Calculations on the (110) surface of V2Pd3 (I4/mmm) (5.7 Å film) with HISS yield an electron work function of 4.34 eV. With r2SCAN meta-GGA, we obtain for the Ga<sub>B</sub> defect in tetragonal ZrCo<sub>2</sub>BSi (No. 107) (1 out of 5) an a-axis length of 3.650 Å, a length of lattice vector c of 9.125 Å, an average distance from the dopant site to its 5 nearest neighbors of 2.289 Å and a ΔV/V (per-atom volumes) of 3.910 %. Calculations on Si substituting for C (next to 3 Ni and 6 Ti) in TiNiC (P-62m) (1 in 9) with GGA-PBEsol yield a substitutional energy of 0.35 eV. With GGA-PBEsol, we obtain for the rhombohedral Ni<sub>3</sub>Cu(11-20) surface (No. 166) (thickness t = 3.7 Å) an avg. NN distance r<sub>NN</sub> of 2.341 Å, a slab thickness between the outermost nuclei of 2.443 Å and a minimum interatomic distance of 2.253 Å. Calculations on trigonal Cu<sub>6</sub>Hf<sub>2</sub>ZrAs<sub>6</sub> (No. 162) with PET-OMAD-S (machine-learned potential) yield a modulus of rigidity (Hill average) of 17.77 GPa, a modulus of elasticity (Hill average) of 50.78 GPa, a maximum zone-centre vibrational frequency of the computational cell of 261.1 1/cm, a mixing energy relative to Cu<sub>2</sub>HfAs<sub>2</sub> and Cu<sub>2</sub>ZrAs<sub>2</sub> in the P-3m1 structure of 0.151 meV per atom and a Poisson's ratio (Voigt–Reuss–Hill average) of 0.429. Calculations on Ru2NiCu (P4/mmm) with HSE06 hybrid DFT (remark: doubtful: it includes the strain energy of another functional's geometry) yield an E<sub>f</sub> of 0.36 eV per atom. Calculations on ZrIrAs (P-6m2) with GGA-PBEsol yield a V/N of 16.3 Å^3/atom. Calculations on LiSbO3 (R-3c) with r2SCAN meta-GGA yield a V/N of 10.4 Å^3/atom. Experimentally, LiSbO3 (Pnna) has a volume of 10.78 Å³/atom (diffraction). With r2SCAN meta-GGA, we obtain for the NiAs-type TiSe(11-20) surface (thickness t = 5.0 Å) a mean density of states in a window of roughly ±0.2 eV centred on E<sub>F</sub> of 0.937 states/eV per atom. Calculations on orthorhombic ordered CdS<sub>0.4</sub>Te<sub>0.6</sub> (No. 44) with HSE06 hybrid DFT yield an a-axis length of 4.442 Å, a b-axis lattice constant of 22.36 Å, a length of lattice vector c of 6.244 Å, a volumetric mass density of 5.404 g cm⁻³, an avg. NN distance r<sub>NN</sub> of 2.664 Å and a minimum interatomic distance of 2.562 Å. Calculations on the W<sub>Pt</sub> defect in tetragonal Ba<sub>2</sub>CoPtO<sub>6</sub> (No. 139) (1 out of 4) with WC (remark: not the ground state) yield a mean density of states in a window of roughly ±0.4 eV centred on E<sub>F</sub> of 0.516 states/eV per atom, a spin polarisation in the vicinity of the Fermi level of -71.50 %, a net μ<sub>spin</sub> per cell of 17.85 Bohr magnetons and a largest local magnetic moment (spin contribution) of 2.762 Bohr magnetons. Calculations on the (010) surface of KNaTl2O2 (Cm) (7.1 Å film) with HSE06 hybrid DFT yield a theoretical band gap of 2.20 eV.